DFT results

1. monoclinic ordered Pt2Ge0.25Si0.75 in No. 10, neutral silicon vacancy (VSi) (site 1 of 2), 24-atom supercell, elemental reference states: GGA-PBE (remark: doubtful: it includes the strain energy of another functional's geometry) ΔEf 2.3 eV
2. rhombohedral TaSiC2 in No. 160, (11-20) face, 4.8-Å-thick slab: r²SCAN density of states N(E) averaged over approximately EF ± 0.2 eV 0.243 states/eV per atom
3. trigonal MnPdTe2 in No. 164, (11-20) face, 8.3-Å-thick slab: GGA-PBEsol average nearest-neighbor distance 2.656 Å, separation of the film's two opposite outermost atomic planes 6.428 Å, min. internuclear distance 2.606 Å
4. orthorhombic HfSc5FeSb2 in No. 38: GGA-PBEsol crystallographic density Dx 6.245 g/cm³, average nearest-neighbor distance 2.775 Å, unit cell dimension a 3.773 Å, unit cell dimension b 13.06 Å, lattice parameter c 7.581 Å, avg. distance from Sc to its 2 NNs 2.757 Å
5. beta-Nb2C: GGA-PBE density of states N(E) averaged over approximately EF ± 0.4 eV 0.487 states/eV per atom
6. trigonal Pb3SSeTe in No. 156: HSE06@PBE computed band gap 0.6 eV
7. GaAl5N6 in Cm, neutral Al interstitial, 36-atom cell: GGA-PBE maximum change in position of a host atom 1.187 Å
8. monoclinic ordered Cd0.5Zn0.25Hg0.25S0.25Se0.75 in No. 6, antimony-on-selenium substitution (SbSe) (next to 1 Cd, 2 Hg and 1 Zn), sublattice concentration 1/12: PET-OMAD-S+D3(BJ) (machine-learned potential) substitution energy E_sub 1.6 eV
9. rhombohedral InSbSe3 in No. 160: rVV10 computed band gap 0.4 eV [measured: InSbSe3 (α, orthorhombic): band gap 1.1 eV]
10. triclinic GaAl2AsSb2 in No. 1, neutral aluminum vacancy (VAl) (site 1 of 4), supercell of 24 atoms: GGA-PBE average nearest-neighbor outward relaxation at the defect site -0.281 Å, maximum change in position of a host atom 0.364 Å
11. monoclinic In4AlGaAs6 in No. 8, (010) face, 18.9-Å-thick slab: r²SCAN surface energy per unit area 0.6 J/m^2
12. rhombohedral ordered Sc0.5In0.5N in No. 166, neutral nitrogen vacancy (VN) (next to 6 In), 32-atom supercell, elemental reference states: PET-MAD-S 1.6 (machine-learned potential) ΔEf 1.6 eV
13. α-cristobalite SiO2: GGA-PBE V/N 15 Å³ per atom [measured: volume 14.36 Å³/atom (301 K, diffraction)]
14. trigonal ordered Zr0.5Ti0.5SSe in No. 156, neutral selenium interstitial (Se_i), in-plane strain: -3% biaxial, plane: (0001), cell size: 24 atoms, μi = μi(pure element): LDA (remark: doubtful: it includes the strain energy of another functional's geometry) ΔEf 2.0 eV
15. Mg2Sn3O8 in C2/m, (100) surface, 9.9 Å film: GGA-PBEsol electron affinity (EA) 3.9 eV
16. hexagonal Hf3Fe3Pb2Ge in No. 174: GGA-PBE (remark: doubtful: it includes the strain energy of another functional's geometry) E_form -0.1 eV/atom
17. cubic BaSnO3 in No. 221: HSE06@PBE computed max. energy gap near EF 2.612 eV, computed energy gap between occupied and unoccupied states 2.612 eV [measured: band gap 2.95 eV (cubic perovskite, single crystal, optical transmission)]
18. 1T-NiTe2 in No. 164, (10-10) face, 16.6-Å-thick slab: GGA-PBE (remark: doubtful) density of states N(E) averaged over approximately EF ± 0.2 eV 0.608 states/eV per atom
19. GeBiSbTe4, two-dimensional (2D) nanosheet: r²SCAN (remark: doubtful) electron affinity (EA) 4.8 eV
20. orthorhombic In2AlP2Sb in No. 44, (010) face, 8.5-Å-thick slab: PW91 (remark: doubtful: it includes the strain energy of another functional's geometry) surface energy per unit area 0.6 J/m^2
21. wurtzite BP in P63mc, (11-20) surface, 11.2 Å film: LAK (remark: doubtful: it includes the strain energy of another functional's geometry) surface energy per unit area 1.7 J/m^2
22. orthorhombic ordered Sr0.5Ca1.5AsH in No. 69: GGA-PBEsol E_form -0.9 eV/atom
23. orthorhombic ordered Ge0.5Si0.5O2 in No. 65, (010) face, 15.3-Å-thick slab: rSCAN (remark: doubtful: it includes the strain energy of another functional's geometry) surface energy per unit area 1.3 J/m^2
24. orthorhombic In4N3Sb in No. 25: PBEsol+D3(BJ) (remark: doubtful) density of states N(E) averaged over approximately EF ± 0.4 eV 0.166 states/eV per atom